Calculated properties

rev-vdW-DF2 predicts that TaCl5 [C2/m] has a lattice constant a of 18.351 Å, a lattice parameter b of 17.805 Å, a unit-cell edge length c of 5.821 Å and a beta of 90.50 degrees.
MS2 predicts that Cd2Re2O7 [Fd-3m] has a lattice constant a of 10.221 Å. When it is measured, a = 10.226 Å (Ca2Nb2O7 type, 298 K).
DFT (PBE) predicts that spinel disodium tungstate has a lattice constant a of 9.241 Å. As measured, it has a = 9.122 Å (cubic spinel, ceramic, 300 K, powder XRD).
r2SCAN+rVV10 gives tetragonal triiron phosphide (Fe3P) [I-4] a lattice constant a of 9.085 Å and a unit-cell edge length c of 4.362 Å. As measured, Fe3P (I-4) has a = 9.1, c = 4.45 Å (tetragonal).